Calculated properties

boron monoselenide (P6̄2c)
functional: r2SCAN+rVV10
crystallographic density D_x: 4.44 g cm⁻³
energy relative to competing phases: 36 meV atom⁻¹
atomization energy per atom: 4.70 eV atom⁻¹

Be1 Mg1 Te4 Zn2 (I4̄2m)
functional: r2SCAN+rVV10
E_f: -0.6 eV atom⁻¹

Ba3 Br1 Ca4 Cl1 H12 (P6̄)
functional: r2SCAN
bulk elastic modulus: 39 GPa

MgV10Cu7 (C2/m), (001) surface
functional: the study of adsorption in HSE06+D4 (starting from r2SCAN's structures)
adsorption energy ΔE_O calculated with HSE06+D4: 0.31 eV

Lu4Ni3Si3I (P-6m2)
functional: r2SCAN, for its lowest face
surface formation energy per unit area: 0.29 J m⁻²
electron work function: 3.43 eV

Ca8 Ga12 O27 (Cmm2)
functional: HSE06
total magnetic moment per atom: 0.0 Bohr magnetons per atom

Ge1 O7 Zr3 (P1̄)
functional: r2SCANh
mean atomic volume: 12 Å3/atom

Sr2Bi2W3SiO16 (P-4)
functional: r2SCAN+rVV10
mean atomic volume: 14 Å3/atom

LiCrTe2 (P-3m1)
functional: r2SCAN
maximum local moment m_max: 3.21 Bohr magnetons
magnetization: 0.00 T
energy advantage of parallel spin alignment over the best alternative arrangement: -3 meV per magnetic atom
observed: ordered moment 3.09 μB (for Cr, 1.8 K, neutron powder diffraction)

Br1 Cl1 Co2 Te2 (Pmm2)
functional: r2SCAN+rVV10
mean atomic volume: 22 Å3/atom

La3AsTe3 (R3c)
functional: r2SCAN+rVV10
flatness of the crystal's equilibrium form: 1

GeSi7 (P63mc)
functional: r2SCAN
E_f: 0.0 eV atom⁻¹

S2 Si1 Ta4 (I4/mcm)
functional: r2SCAN
calculated band gap E_g: 0.0 eV

I8 In2 Sr1 (C2/m)
functional: optB86b-vdW
mean atomic volume: 45 Å3/atom

As3 Mg4 Sb1 Sr2 (P3̄m1)
functional: r2SCAN+rVV10
elastic shear modulus: 37 GPa
Young modulus: 89 GPa

Hf1 Li2 O4 V1 (I4̄m2)
functional: r2SCAN+U
E_f: -2.8 eV atom⁻¹